DFT results

[DFT (PBEsol)] Mg2Zn2S3Te in P3m1: atomic volume = 23 A^3/atom
[DFT (PBEsol)] tetragonal WO3 in P4/ncc, No. 130, ε_[110] = -1.5%, uniaxial: atomic volume = 13 A^3/atom [measured: unstrained WO3 (P4/ncc): volume = 13.74 Å³/atom (diffraction)]
[DFT (r2SCAN)] Ni-Cu-Al compound Ni2CuAl4 in I4/mmm, No. 139: atomic volume = 13 A^3/atom
[OFR2] hafnium niobium nitride (HfNb2N) in P4/nmm, No. 129, +2% isotropic strain within the (001) plane: atomic volume = 15 A^3/atom